Computed values

Formula, Space group, Case, Theory, Calculated band-gap energy [eV], measured
C18H14O2S2, "P-1, triclinic", -, r2SCAN+D4, 0.9, -
In2Ti2O7, "C2/m, monoclinic", -, PBEsol+DMFT, 4.7, -
Ag4In, "R-3m, rhombohedral", -, BEEF-vdW, 0.0, -
NbPt4S4Se6, "P3m1, trigonal", -, r2SCAN+D3(BJ), 0.0, -
C8H20AuF6N4P, C2/m, at 3 GPa, HSE06+D3, 4.6, -
C18H16N2O4, "P-1, triclinic", -, mBEEF, 2.9, -
rutile SnO2, -, with the lattice vectors of ZrO2, PBE0, 3.0, "unstrained SnO2 (rutile, P42/mnm): band gap = 3.8 eV (powder, UV-vis-NIR diffuse reflectance)"
Pb4GeS5, "I4, tetragonal", (001)-plane biaxial strain: -1.6%, HSE, 1.0, -
Y4HfRh5, P4/mmm, +1% uniaxial strain along [001], HLE17, 0.0, -
MgGa2SnO6, "P-3m1, trigonal", -, DFT-LDA, 0.7, -
La5CoSn, "P4/mmm, tetragonal", (001)-plane biaxial strain: -3.6%, HSE, 0.0, -
SnMoS2Se2, "P-3m1, trigonal", -, HSE, 0.0, -